[DFT (r2SCAN)] alpha-sodium disulfide: density = 2.075 g/cm³, avg. NN distance r_NN = 2.496 Å, length of lattice vector a = 7.551 Å, length of lattice vector c = 5.352 Å, shortest Na–X distance (X any atom) = 2.822 Å [expt.: density 2.01 g/cm³ (α, Na2O2 type), a = 7.629, c = 5.394 Å (X-ray rotation and powder photographs)]
[HSEsol] Cu2AsCl (P3m1): computed E_g = 0.0 eV
[vdW-DF-cx] Bi2FeAlO6 (R3) (remark: not the ground state; doubtful): hole effective mass m_h* harmonically averaged over directions = 3.817 m_0
[DFT (r2SCAN)] rhombohedral germanium telluride, biaxially strained by +1.6% in the (11-20) plane: cell volume per atom = 28 Å^3/atom [expt.: unstrained GeTe (Fm-3m): volume 26.81 Å³/atom (diffraction)]
[SevenNet-l3i5+D3(BJ) (machine-learned potential)] Zn2PCl (P3m1), biaxially strained by +2% in the (0001) plane: E_strain = 6.186 meV atom⁻¹, direction-averaged in-plane stress σ_ip (positive for tension) = 2.104 GPa
[DFT-PBE] Ba2MnHgS4 (P4/mmm), collinear AFM, moments changing sign from one (100) plane to the next (remark: doubtful): E − E_FM (FM-initialized reference) = 14.44 meV per Mn atom
[vdW-DF] TiIr3O8 (C2/m), at 10 GPa: density of states within about 0.4 eV of the Fermi energy = 0.423 states/eV per atom
[HSE06@PBE] CdZnCl4 (I-4), -1.5% biaxial strain in the (100) plane, other dimensions held: computed E_g = 5.0 eV